{"formula": "barium strontium calcium oxide (BaSrCa2O4)", "sg": "Cmmm", "xc": "SCAN+rVV10", "E_form [eV/atom]": -3.0}
{"formula": "zinc indium selenide (ZnIn2Se4)", "sg": "P-42m", "case": "(001)-plane biaxial strain: +2%", "expt.": "unstrained ZnIn2Se4 (I-4): band gap 1.82 eV", "xc": "HSE", "computed E_gap [eV]": 1.7}